## O6Ru2Sr in P-31m, -0.8% biaxial strain in the (10-10) plane
GGA-PBEsol results
theoretical VBM–CBM gap: 0.00 eV
experimental value: unstrained O6Ru2Sr (P-31m): band gap 0.4 eV (single crystal, 10 K, Ru L3 RIXS)